First-principles data

crystal	symmetry	case	theory	remark	result	measured
orthorhombic Fe₄Pt₃Pd	No. 65	+1% biaxial strain in the (010) plane, other dimensions held	DFT (PBE)	-	electronic density of states near the Fermi level (within about 0.2 eV) 0.684 states/eV per atom; spin polarization near the Fermi level -46.95 %; maximum local spin moment 2.972 μ_B; strain energy Es 3.789 meV per atom; avg. in-plane stress (+ = tension) 4.459 GPa	-
monoclinic HfZrNi₂Si₄	No. 6	-	PET-OMat-S (machine-learned potential)	-	formation enthalpy -0.6 eV/atom	-
Sn2NBr	-	sheet, +0.8% uniaxial strain in its plane, at right angles to a shortest lattice vector	DFT (PBE)	doubtful	mh* (harmonic average over directions) 0.310 m₀	-
ScTaO4	P-4m2	-	DFT (PBE)	-	mass per unit volume 7.428 g/cc; ⟨dNN⟩ 2.019 Å; lattice parameter along the a axis 3.514 Å; lattice parameter c 5.247 Å; mean distance between the scandium site and the 4 closest atoms 2.058 Å	-
orthorhombic Li₂GeO₃ (lithium metagermanate)	No. 36	-2.4% biaxial strain in the (001) plane, other dimensions held	HSE06@PBE	-	calculated smallest valence-to-conduction band gap at the same k-point 5.715 eV	unstrained Li2GeO3 (Cmc21): optical gap = 6.0 eV
rhombohedral InAl₃As₄	No. 160	-	DFT (PBE)	-	atomic volume 25 Å³ per atom	-
tetragonal CaMoTe₂Cl	No. 119	-	DFT (r2SCAN)	-	electronic density of states near the Fermi level (within about 0.2 eV) 0.756 states/eV per atom	-
monoclinic TaNbC	No. 6	-	DFT (PBE)	-	electronic density of states near the Fermi level (within about 0.4 eV) 0.381 states/eV per atom	-
trigonal GeSiCSn	No. 156	+1.2% uniaxial strain along [0001]	PBE+D3(BJ)	-	atomic volume 19 Å³ per atom	-
monoclinic SrAgFeO₃	No. 10	-	DFT (PBEsol)	-	calculated bandgap 0.0 eV	-
trigonal Hg₂SeTe	No. 156	-	PBE+D3(BJ)	-	atomic volume 33 Å³ per atom	-
FeAl2O4	Fd-3m	+2.25% biaxial strain in the (001) plane, other dimensions held	PET-OMat-S (machine-learned potential)	-	strain energy Es 11.66 meV per atom; avg. in-plane stress (+ = tension) 7.851 GPa	-
trigonal ZrTe₂ (zirconium ditelluride)	No. 164	-	PBE+D2	-	electronic density of states near the Fermi level (within about 0.2 eV) 0.334 states/eV per atom; average vF 5.375 10⁵ m/s	-
tetragonal BaTiO3	P4mm	-0.5% uniaxial strain along [001]	MACE-MPA-0 (machine-learned potential)	without LO-TO splitting	highest-frequency Γ mode without LO–TO splitting 546 cm^-1	unstrained BaTiO3 (P4mm): highest zone-centre phonon = 515 cm⁻¹ (single crystal, Raman)
marcasite-type iron diselenide	No. 58	-	DFT (r2SCAN)	-	atomic volume 16 Å³ per atom	volume = 16.52 Å³/atom (198 K, diffraction)
tetragonal Ca₂TiNiO₆	No. 123	-	PET-OMat-S (machine-learned potential)	-	C44 75.99 GPa; VRH Poisson's ratio 0.241; vL (polycrystal) 7.746 km s⁻¹; speed of sound (shear waves, polycrystal) 4.525 km s⁻¹; Debye temperature derived from elastic moduli 669.2 K	-